First-principles data

| Compound | Space group | Method | Volume [Å³ per atom] | measured |
|---|---|---|---|---|
| Ag2SnTe3 | #36 | r²SCAN | 34 | - |
| V4Co5RhPt2 | #8 | r²SCAN | 12 | - |
| Zn4HgSeTe4 | #8 | Stillinger-Weber (force field) | 28 | - |
| magnesium indium telluride | #40 | PBEsol | 35 | - |
| Ba4SrCaO6 | #12 | rigid-ion Morse (force field) | 19 | - |
| GeSb2Se4 | #160 | LDA | 24 | - |
| Ag3Al2GaS6 | #157 | vdW-DF3-opt2 | 19 | - |
| IrPdNi2Si2 | #99 | r2SCAN+rVV10 | 12 | - |
| α-ruthenium(III) iodide | #148 | rVV10 | 33 | - |
| Ag4Ga4Se3S5 | P1 | HSE06 | 23 | - |
| rubidium superoxide | #15 | PET-OMAD-S (machine-learned potential) | 19 | RbO2 (I4/mmm): volume = 21.23 Å³/atom (diffraction) |
| SnGeBi4Se8 | #8 | PET-MAD-S 1.6+D3(BJ) (machine-learned potential) | 28 | - |
| Sr2Cu2OSeF2 | P4mm | r²SCAN | 16 | - |
| Mo3SiGe5 | #5 | PBEsol | 15 | - |
| ordered NbW0.5Mo0.5 | #123 | PBEsol | 16 | - |
| NbPtGe | Pnma | r²SCAN | 16 | - |
| La3Co | #62 | SevenNet-l3i5 (machine-learned potential) | 30 | - |
| Ba4ZnHgO6 | #9 | PBEsol | 18 | - |
| potassium tetrafluorozincate | #139 | PET-MAD-S 1.6 (machine-learned potential) | 15 | volume = 15.42 Å³/atom (diffraction) |
| Y3Cu2Ag | #123 | WC | 21 | - |
| NiCuIn4 | #123 | r²SCAN | 20 | - |
| Mg4RhAu2Ag | #166 | PET-MAD-S 1.6 (machine-learned potential) | 17 | - |
| NbV2Ir5 | #38 | MS1 | 14 | - |
| CaPdIn6 | #123 | r²SCAN | 25 | - |